trigonal NbW3CN3 [P3m1] by PET-MAD-S 1.6 (machine-learned potential) (remark: without LO-TO splitting) → highest optical phonon frequency at Γ 651 cm-1
rhombohedral Zn2SeTe [R3m] by DFT (PBEsol) → elastic-constant Debye temperature TD 244.1 K
tetragonal Na2Zn2CSe [P4mm], +1.5% [110] uniaxial strain by DFT (PBEsol) (remark: doubtful) → mh* (harmonic average over directions) 0.788 m0
monoclinic PtCo7Ge7Si [Cm], biaxial ε∥ = -3%, (010) plane by PET-OMat-S (machine-learned potential) → E_strain 9.566 meV/atom, mean biaxial stress (tension positive) -3.328 GPa
SbInSe2Te [R3m] by DFT-LDA → cell volume per atom 26.8 Å^3/atom
rhombohedral Li2MgMn3O8 [R-3m], biaxial ε∥ = -0.8%, (0001) plane by DFT (PBE) → cell volume per atom 10.0 Å^3/atom
tetragonal NbMoCr2N2 [P4mm] by PET-OMat-S (machine-learned potential) → wavenumber of the lowest-lying optical phonon at the Brillouin zone centre (negative if imaginary) 128.7 cm-1
monoclinic Ge7SSe3Te3 [Cm] by vdW-DF-cx → effective mass of electrons 0.17 m0
trigonal YLuO3 [P3m1], P3m1 ordering, 50% unlike pairs by DFT (PBE) → cell volume per atom 13.4 Å^3/atom
MgPdTe4 [P21/c], +1% biaxial strain in the (010) plane, other dimensions held by DFT (PBEsol) → calculated VBM–CBM gap 0.00 eV
rhombohedral antimony [R-3m] by PET-OMat-S (machine-learned potential) → cell volume per atom 32.0 Å^3/atom [measured: volume 29.99 Å³/atom (78 K, diffraction)]
tetragonal Ca2TiSnO6 [P4/mmm] by DFT (PBEsol) → calculated VBM–CBM gap 1.84 eV
trigonal zirconium germanate [P321], at p = 0.5 GPa by DFT (r2SCAN) → effective mass of electrons 0.64 m0
hexagonal Sc2H3P3O9 [P6_3/m], biaxial ε∥ = -0.75%, (0001) plane by DFT (PBE) → calculated VBM–CBM gap 4.68 eV
monoclinic LaSc4InN6 [C2/m] by DFT (PBEsol) → wavenumber of the lowest-lying optical phonon at the Brillouin zone centre (negative if imaginary) 57.36 cm-1
Ga2AlAs3 [P3m1], +1% uniaxial strain along [11-20] by GW (G₀W₀@PBE) → calculated direct gap Eg,dir 1.083 eV
trigonal CoAg3Cu2Sn6 [P-3m1] by DFT (PBE) → cell volume per atom 21.6 Å^3/atom
W2MoSi6 [C222] by PET-OMAD-S (machine-learned potential) → cell volume per atom 13.3 Å^3/atom
rhombohedral MgCdSn2O6 [R3], biaxial ε∥ = -1%, (0001) plane by DFT (PBEsol) → unit cell dimension a 5.344 Å, lattice constant c 14.56 Å, mass density 6.505 g/cm^3, mean NN distance 2.062 Å, shortest center-to-vertex distance in the Mg coordination polyhedron 2.071 Å, longest center-to-vertex distance in the Mg coordination polyhedron 2.187 Å
hexagonal La2Ni4Zn3Ge3 [P6/mmm] by AM05 → density of states within about 0.4 eV of the Fermi energy 0.538 states/eV per atom
rhombohedral SrAg4SbBi [R3m] by DFT (PBEsol) → density of states within about 0.2 eV of the Fermi energy 0.192 states/eV per atom
trigonal Al3InN2As2 [P3m1], P3m1 ordering, 33% unlike pairs by DFT (PBE) → unit cell dimension a 3.692 Å, lattice constant c 12.13 Å, mass density 4.332 g/cm^3, mean NN distance 2.092 Å
ScCoO3 [P63/mmc], at 3 GPa by DFT (PBE) → magnetization M 0.33 μB/atom
tetragonal Sr2TiSnO6 [P4/mmm] by SCAN → calculated direct gap Eg,dir 2.723 eV
HfZr2TiS8 [R3m] by DFT (PBEsol) → cell volume per atom 17.8 Å^3/atom
orthorhombic GeSi4C [Imm2] by DFT (PBE) → cell volume per atom 17.4 Å^3/atom
Sn3SiGe2 [Imm2], -2% biaxial strain in the (001) plane by DFT (PBEsol) → E_strain 6.766 meV/atom, mean biaxial stress (tension positive) -1.880 GPa
tetragonal CdScAlTe4 [I-4] by LAK → mh* (harmonic average over directions) 1.118 m0
hexagonal NaNbS2 [P6_3/mmc], biaxial ε∥ = -3%, (10-10) plane by DFT (PBE) → lattice constant c 13.84 Å, mass density 4.324 g/cm^3, mean NN distance 2.549 Å, shortest center-to-vertex distance in the S coordination polyhedron 2.484 Å, longest center-to-vertex distance in the S coordination polyhedron 2.518 Å, (10-10) out-of-plane strain 1.762 % [measured: unstrained NaNbS2 (P63/mmc): a = 3.366, c = 14.52 Å (diffraction)]
Ag3Mo [Fm-3m] by DFT (PBEsol) (remark: not the ground state) → E_form 0.65 eV per atom
cubic germanium selenide [Fm-3m], using the SnSe cell parameters by DFT (PBE) → ν_VRH 0.075, polycrystalline longitudinal sound velocity 3.539 km s⁻¹, aggregate shear-wave velocity VS 2.398 km s⁻¹, elastic-constant Debye temperature TD 257.2 K
tetragonal PbBiInTe4 [I-4m2] by DFT (r2SCAN) → calculated VBM–CBM gap 0.00 eV